Calculated properties

The (100) surface plane of orthorhombic Ni2CuSn (space group Ama2, #40) (6.4 Å film) was studied in PBE, where its workfunction equals 4.46 eV.
A 2D slab of orthorhombic AgF2 (4 layers) was studied in r2SCAN+D3(BJ), where its average DOS within approximately ±0.2 eV of the Fermi level equals 0.553 states/eV per atom.
Within LDA, neutral antisite In on the Ni sublattice in trigonal Ni2In3 (space group P-3m1, #164) (30-atom cell, Ni-rich) (remark: doubtful) is found to have a formation energy E_f of 2.20 eV.
Within PBEsol, K2TaNbS6 (space group Pm) (remark: doubtful: the gap is so narrow that the bands may be inverted) is found to have an electron band mass of 0.40 m₀.
trigonal Pb2SnS2Se (space group P3m1, #156) was studied in HSE06@PBE, where its calculated largest energy gap near the Fermi level equals 0.476 eV and its calculated ε(lowest unoccupied) − ε(highest occupied) equals 0.476 eV.
C substituting for N (next to 4 Hf and 2 Ti) in Hf2ZrTiN4 (space group Pmmm) (1 in 16) was studied in PBEsol, where its average DOS within approximately ±0.4 eV of the Fermi level equals 0.329 states/eV per atom.
chalcopyrite CuGaTe2 was studied in WC, where its calculated minimum direct energy gap equals 0.433 eV. Experiment gives it a band gap of 1.2 eV.
A (100) film of IrCo2Ni (about 10 Å thick ({100} on the underlying tetragonal axes)) was studied in PBE, where its average DOS within approximately ±0.2 eV of the Fermi level equals 1.295 states/eV per atom, its near-EF spin polarization equals -36.20 % and its largest atomic spin magnetic moment equals 1.963 μB.
The (11-20) surface of WMoN2 (space group P63/mmc) (7.2 Å film) was studied in PW91 (remark: doubtful: it includes the strain energy of another functional's geometry), where its surface energy γ equals 2.52 J m⁻².
Within HSE06@PBE, a 2D slab of monoclinic SnPtS2Se2 (space group C2/m, #12) (1 layer) is found to have a calculated minimum direct energy gap of 1.778 eV.
Within r2SCAN, Ga replacing Al (site 2 of 3) in D023 ZrAl3 (space group I4/mmm, #139) (16.7% Ga) is found to have an a of 3.988 Å, a unit cell dimension c of 17.23 Å, an avg. dopant–NN distance (12 neighbors) of 2.927 Å and a relative change in mean atomic volume of -0.426 %.
Within PBE0@PBE, As substituting for Se in a sheet of Al2TeSe (1 in 9) is found to have a calculated largest energy gap near the Fermi level of 1.419 eV, a calculated ε(lowest unoccupied) − ε(highest occupied) of 1.404 eV, a total magnetization of the cell of 1 μB and a largest atomic spin magnetic moment of 0.181 μB.
Within PBEsol+D3, Ge replacing Al (site 2 of 4) in trigonal Al4Te2SeS (space group P3m1, #156) (1 in 16) (remark: doubtful) is found to have a total magnetization of the cell of 0.333 μB and a largest atomic spin magnetic moment of 0.076 μB.
The (110) surface plane of tetragonal Ni3Zn2Ga (space group P4/mmm, #123) (5.9 Å film) was studied in LDA, where its workfunction equals 4.84 eV.
Al replacing Mn in tetragonal KMn2As2 (space group I4/mmm, #139) (1 in 10) was studied in LDA (remark: doubtful), where its average DOS within approximately ±0.4 eV of the Fermi level equals 0.489 states/eV per atom and its near-EF spin polarization equals 14.96 %.
Within PBE+D3(BJ), orthorhombic Ta2NiSe5 is found to have a ΔHf of -0.71 eV atom⁻¹.